Formula, Symmetry, Case, experiment, Theory, Remark, Result
tetragonal ordered Ga₀.₇₅Al₀.₂₅As, "P4̄m2, tetragonal", -, "Ga0.75Al0.25As (alloy, F-43m): band gap = 1.81 eV (film, 300 K, direct, reflectivity)", GW (G0W0 from PBE), -, calculated minimum direct band gap 1.460 eV
hexagonal BInN₂, "P6̄m2, hexagonal", -, -, SevenNet-l3i5 (machine-learned potential), doubtful: it includes the strain energy of another functional's geometry, formation energy from the elements 1.07 eV atom⁻¹
ZrTaW2Si8, C222, -, -, DFT (PBEsol), -, DOS within ~0.4 eV of EF 0.340 states/eV per atom
OPb, -, "two-dimensional (2D) nanosheet, -2.4% uniaxial strain in its plane, at right angles to a shortest lattice vector", -, HSE03, -, electron affinity (EA) 1.85 eV
monoclinic P₂Se₃, "P2₁/c, monoclinic", -, -, revPBE+D3(BJ), doubtful: it includes the strain energy of another functional's geometry, formation energy from the elements 0.00 eV atom⁻¹
Gd5Pd2Cd, I4/mcm, -, -, PBE+U, -, cell length a 7.975 angstrom; c lattice constant 13.66 angstrom
MoS₄Se₂W₂, -, two-dimensional (2D) nanosheet, -, DFT (PBE), doubtful, ionisation energy 5.81 eV
orthorhombic BSb₂Sc, "Amm2, orthorhombic", -, -, DFT (PBEsol), -, DOS within ~0.4 eV of EF 0.501 states/eV per atom
Al₂FeO₄ spinel, -, -2% uniaxial strain along [110], unstrained Al2FeO4 (Fd-3m): volume = 9.69 Å³/atom (diffraction), MACE-MPA-0 (machine-learned potential), -, volume 10.0 A^3/atom
rhombohedral AuCoIn₄, "R3̄m, rhombohedral", -1.2% biaxial strain in the (10-10) plane, -, CHGNet 0.3.0 (machine-learned potential), -, strain energy Es 0.502 meV per atom; mean in-plane stress σ∥ (positive = tensile) -0.295 GPa
MnSe2, Pa-3, -, "MnSe2 (P-3m1): saturation moment per atom = 1.3 μB (monolayer, film, approximate, MBE-grown on GaSe-seeded GaAs)", DFT (PBEsol), -, total magnetic moment per atom 0.35 μ_B/atom
monoclinic AsMgO₆V, "Cm, monoclinic", +0.75% uniaxial strain along [001], -, DFT (PBEsol), -, calculated minimum direct band gap 2.228 eV